GLLB-SC run on BN (F-43m), -3% biaxial strain in the (110) plane, other dimensions held finished: conduction-band effective mass = 0.39 m0
r2SCAN+D4 run on zinc-blende AlP (F-43m) finished: conduction-band effective mass = 0.32 m0
r2SCAN run on MgHgS2 (P-4m2), -2% biaxial strain in the (001) plane finished: conduction-band effective mass = 0.18 m0
GLLB-SC run on C (Fd-3m), +1% biaxial strain in the (001) plane finished: conduction-band effective mass = 0.39 m0 [measured: unstrained C (diamond, Fd-3m): electron mass = 0.386 m_e (single crystal, conductivity, time-resolved cyclotron resonance)]
PBE run on alpha-gallium fluoride finished: conduction-band effective mass = 0.50 m0
PBE run on Be1 Cd1 Mg1 S3 (P3m1) finished: conduction-band effective mass = 0.24 m0
PBE run on cubic antiperovskite K3IO finished: conduction-band effective mass = 0.32 m0
PBEsol run on Al2 In1 N4 Sc1 (R-3m) finished: conduction-band effective mass = 0.47 m0
PBEsol run on ScTaO4 (scandium tantalate) (I-4m2) (remark: doubtful) finished: conduction-band effective mass = 0.48 m0
LDA run on InGa2AlAs4 (P-4m2) finished: conduction-band effective mass = 0.03 m0
r2SCAN run on CaWO4 (calcium tungstate) (I4_1/amd) finished: conduction-band effective mass = 1.16 m0
PBEsol run on wurtzite ZnO (P63mc), +0.8% biaxial strain in the (0001) plane finished: conduction-band effective mass = 0.13 m0 [measured: unstrained ZnO (P63mc): electron mass = 0.26 m_e]
LDA run on F1 I1 Sr1 (P4/nmm), fixed BaFI cell finished: conduction-band effective mass = 0.28 m0
revPBE run on Ca1 P2 Zn2 (P-3m1) finished: conduction-band effective mass = 0.34 m0
LDA run on rock-salt LiCl (Fm-3m), +3.6% biaxial strain in the (001) plane, other dimensions held finished: conduction-band effective mass = 0.46 m0
PBEsol run on ScGaAlN3 (I4mm), +1.5% shear strain between [110] and [001] (remark: doubtful) finished: conduction-band effective mass = 0.24 m0
PBE run on half-Heusler ZrNiSn (F-43m) finished: conduction-band effective mass = 0.55 m0 [measured: ZrNiSn (F-43m): electron mass = 2.9 mₑ (a density-of-states mass, with all three valleys, at 17 K, by angle-resolved photoemission, on a single crystal doped with antimony)]
PBEsol run on rocksalt calcium selenide (Fm-3m) finished: conduction-band effective mass = 0.37 m0
LDA run on Ag1 Ba1 F1 Te1 (P4/nmm) finished: conduction-band effective mass = 0.25 m0
PBE+rVV10L+U run on ZnGeN2 (zinc germanium nitride) (R-3m) finished: conduction-band effective mass = 0.35 m0
PBEsol run on Ga1 N2 Y1 (P-4m2) finished: conduction-band effective mass = 0.22 m0
optB88-vdW run on YPS4 (yttrium thiophosphate) (I-4) finished: conduction-band effective mass = 1.55 m0
LAK run on Mg2SiO4 (magnesium orthosilicate) (Fd-3m) finished: conduction-band effective mass = 0.40 m0
SCAN run on cubic cesium calcium bromide finished: conduction-band effective mass = 0.34 m0